DFT results

W$_{13}$Co$_{7}$Ni$_{6}$ (R-3m)
functional: DFT-PBE
volume per atom: 13.1 A^3/atom

Ba$_{2}$HfSi$_{2}$O$_{8}$ (P4bm)
functional: MACE-MPA-0 (machine-learned potential)
volume per atom: 15.8 A^3/atom

YOs$_{3}$Pb$_{2}$ (P6/mmm), under an applied pressure of 3 GPa
functional: DFT-PBE
volume per atom: 20.4 A^3/atom

Sn$_{7}$Si$_{5}$ (P3m1), under uniaxial strain of +2.4% in the [11-20] direction
functional: GFN1-xTB (tight binding)
volume per atom: 28.6 A^3/atom

Mn2Co2N (Cmmm)
functional: PET-OMat-S (machine-learned potential)
volume per atom: 10.2 A^3/atom

RbLiMgF4 (P4/mmm), at 8 GPa
functional: DFT-PBEsol
volume per atom: 12.8 A^3/atom

GaAs
functional: RPBE
volume per atom: 25.1 A^3/atom
expt.: volume = 22.59 Å³/atom (diffraction)

Y$_{2}$BiTaO$_{7}$ (Imma)
functional: DFT-PBE
volume per atom: 14.1 A^3/atom

Al$_{2}$GaNP$_{2}$ (P3m1), under an applied pressure of 1.5 GPa
functional: revPBE+D3(BJ)
volume per atom: 16.6 A^3/atom

Al$_{5}$B$_{2}$P$_{7}$ (Imm2), biaxially strained by -1.5% in the (001) plane
functional: DFT-PBEsol
volume per atom: 17.3 A^3/atom

PbNb$_{2}$O$_{6}$ (R3), biaxially strained by +1% in the (0001) plane
functional: PET-OMAD-S (machine-learned potential)
volume per atom: 13.8 A^3/atom
expt.: unstrained PbNb2O6 (R3m): volume = 13.62 Å³/atom (diffraction)

ZnIn$_{2}$SiO$_{6}$ (R-3), biaxially strained by +1% in the (0001) plane
functional: DFT-PBE
volume per atom: 11.0 A^3/atom

CaTiB$_{4}$C$_{4}$ (P4/m), biaxially strained by -2% in the (001) plane
functional: PET-OMat-S (machine-learned potential)
volume per atom: 9.1 A^3/atom

Cd2SeTe (P-4m2)
functional: PET-MAD-S 1.6 (machine-learned potential)
volume per atom: 32.0 A^3/atom

Cd$_{5}$STe$_{4}$ (R3m), under uniaxial strain of -1.6% in the [11-20] direction
functional: Stillinger-Weber (force field)
volume per atom: 31.8 A^3/atom

CoZnTe2 (P-3m1), +1.5% uniaxial strain along [11-20]
functional: DFT-PBEsol
volume per atom: 19.7 A^3/atom

ZnSnAsSb (R3m), -1% uniaxial strain along [1-100]
functional: PET-OMAD-S (machine-learned potential)
volume per atom: 27.6 A^3/atom

LiCu$_{4}$BiO$_{4}$ (C2), biaxially strained by -1.5% in the (001) plane
functional: MACE-MPA-0 (machine-learned potential)
volume per atom: 14.0 A^3/atom

wurtzite CuCl
functional: revPBE
volume per atom: 20.9 A^3/atom
expt.: volume = 21.25 Å³/atom (diffraction)

B2 ZrRu
functional: DFT-PBEsol
volume per atom: 16.9 A^3/atom
expt.: volume = 17.21 Å³/atom (diffraction)

rock-salt MgSe (Fm-3m)
functional: DFT (LDA)
volume per atom: 19.7 A^3/atom

GeZrN$_{2}$ (P-6m2)
functional: PET-OMat-S (machine-learned potential)
volume per atom: 12.9 A^3/atom

AuIn$_{2}$ (Fm-3m)
functional: DFT-PBEsol
volume per atom: 23.3 A^3/atom
expt.: volume = 22.91 Å³/atom (diffraction)

Pb$_{3}$Si (P-4m2)
functional: DFT-PBEsol
volume per atom: 35.1 A^3/atom

GeSiN$_{2}$O (Cm), biaxially strained by -1.5% in the (001) plane
functional: DFT (LDA)
volume per atom: 12.2 A^3/atom

Mg$_{4}$Zn$_{3}$O$_{7}$ (Cm), under uniaxial strain of -1.5% in the [001] direction
functional: SevenNet-l3i5 (machine-learned potential)
volume per atom: 9.8 A^3/atom

WMo$_{3}$Se$_{8}$ (P-6m2)
functional: GFN1-xTB (tight binding)
remark: doubtful: it relaxed to a cell whose proportions differ from the given one's by over 8%
volume per atom: 19.7 A^3/atom

W$_{7}$Co (C2/m)
functional: DFT-PBEsol
remark: not the ground state
volume per atom: 15.2 A^3/atom

WS$_{3}$ (P6/mmm)
functional: DFT-r2SCAN
volume per atom: 27.6 A^3/atom

Ru3AuAlB7 (Pm)
functional: PET-MAD-S 1.6 (machine-learned potential)
volume per atom: 10.3 A^3/atom

PbHgSe$_{2}$ (R-3m), under an applied pressure of 1 GPa
functional: DFT-PBEsol
volume per atom: 25.1 A^3/atom

cubic K$_{3}$Bi, under uniaxial strain of -1% in the [110] direction
functional: SevenNet-l3i5+D3(BJ) (machine-learned potential)
volume per atom: 38.8 A^3/atom
expt.: unstrained K3Bi (P63/mmc): volume = 45.17 Å³/atom (diffraction)